Computed values

Cs2AlOHF5 in P21/c by r2SCAN+rVV10 => bulk modulus 34 GPa
Al3 Cu2 Dy1 in P6/mmm by DFT (r2SCAN) => phonon-limited resistivity at 300 K 14.9 μΩ cm
Mg1 Zr2 in R-3m by DFT (r2SCAN) => shear modulus 45 GPa, Young's modulus 112 GPa
Ge5 S8 Se8 Si3 in P222 by HSEsol => static permittivity 5.2
Ca2 Hf5 O12 in P1 by hybrid DFT (HSE06) => volume 12.4 Å³/atom
Al1 S3 Si1 in R-3 by r2SCAN+rVV10 => energy of formation -0.93 eV/atom
Ir3 Lu1 Si7 in R-3c by DFT (r2SCAN) => mean linear thermal expansion at 300 K in the full quasi-harmonic approximation by r2SCAN 6.7 10⁻⁶/K, share of the positive part of the expansion at 300 K that modes with a negative Grüneisen parameter cancel, by r2SCAN 0.00 %
Al4 Cu1 Sc1 in P4/mmm by DFT (PBEsol) => phonon-limited resistivity at 300 K along the best direction 8.42 μΩ cm, ratio of the highest to the lowest resistivity by direction 2.70, phonon-limited resistivity at 77 K by Ziman's formula 1.19 μΩ cm, rise of the phonon-limited resistivity with temperature at 300 K 0.391 % per K, Drude lifetime of the electrons at 300 K 20.1 fs, plasma energy in PBEsol 4.77 eV
Cu1 Lu1 O2(01-12) surface in R-3m by DFT (r2SCAN) => surface energy 0.86 J/m2
Mg1 Sc3 Tc16 Zr4 in P3m1, spin-orbit: if heavy by linear response in r2SCAN => electron-phonon coupling λ 1.45
BiSc2GeO2 in P4/nmm by DFT (PBEsol) => volume 17.6 Å³/atom
Ge1 Li1 Na1 P2(101) surface in P2/m by DFT (r2SCAN) (remark: may be polar) => surface energy 0.50 J/m2
K4 La4 S11 Se1 Tl8 in Pm by r2SCAN+rVV10 => energy of formation -1.42 eV/atom
C1 Si1 in P-3m1 by hybrid DFT (HSE06) => theoretical band gap 1.05 eV; vs experiment: C1 Si1 (hexagonal, P63mc): band gap 3.26 eV
gamma-MoC(11-20) surface by DFT (r2SCAN) => work function 4.22 eV; vs experiment: MoC (phase not stated): work function 3.8 eV
Be1 Cl12 Zr6 in P-1 by DFT (r2SCAN) => bulk modulus 21 GPa
Bi2 O3 in R-3c by r2SCANh => volume 16.1 Å³/atom; vs experiment: Bi2 O3 (P-421c): volume 16.91 Å³/atom (diffraction)
K10 O16 P4 Sn1 in P1 by r2SCAN+rVV10 => net moment 0.00 μB/atom
Cd1 Hg1 Te2 in P-4m2 by HSE06, on the structure from r2SCAN+rVV10 => electronic permittivity in HSE06 9.17
Al8 C5 Mn2 in R-3m by DFT (r2SCAN) => density 3.25 g/cm³, energy above competing phases 147 meV/atom, cohesive energy 4.98 eV/atom, states at Fermi level 0.10 per eV per atom
F6 Si1 Tl2(10-12) surface in P-3m1 by r2SCAN+rVV10 => surface energy 0.32 J/m2
Ga2 O7 Pt2 in P2/m by DFT (r2SCAN) => shear modulus 77 GPa, Young's modulus 205 GPa
TaC in P63/mmc by r2SCAN+rVV10 => shear modulus 226 GPa, Young's modulus 556 GPa; vs experiment: TaC (Fm-3m): shear modulus 216 GPa (room-temperature experiment of Brown et al. 1966), Young's modulus 537 GPa (room-temperature experiment of Brown et al. 1966)
Ru4AlSi3 in P4/mmm by DFT (r2SCAN) => energy of formation -0.73 eV/atom
Rb6PdGe2S8 in C2/m by rev-vdW-DF2 => energy of formation -1.00 eV/atom
Cu2 Mg1 Te2 in P-3m1 by HSE06+D3 => volume 20.6 Å³/atom
C8 Hf11 Zr4 in P3m1 by DFT (r2SCAN) => spin polarisation of the current, negative for the minority spin 10 %, lowest plasma frequency of any direction 0.40 eV, highest plasma frequency of any direction 3.03 eV, resistivity times mean free path 27.3 10⁻¹⁶ Ω m², resistivity times mean free path, along the best axis 18.4 10⁻¹⁶ Ω m², resistivity times mean free path, along the worst axis 747.5 10⁻¹⁶ Ω m²
O1 S1 Zr1 in Pnma by hybrid DFT (HSE06) => birefringence at 193 nm on HSE06's bands 0.059, refractive index at 193 nm on HSE06's bands 2.49
Cd1 Ge6 Te7 in R3m by r2SCAN+rVV10 => shear modulus 19 GPa, Young's modulus 49 GPa
Ge1 O1 Sc1(001) surface in P4/nmm by DFT (r2SCAN) => work function 4.97 eV
As1 Pt1 Sc1(110) surface in F-43m by DFT (r2SCAN) => work function 3.83 eV
Li2TiO2 in R3m by HSE06 with spin-orbit coupling where it matters, averaged at 300 K, over all directions => mean hole mass in HSE06 0.93 mₑ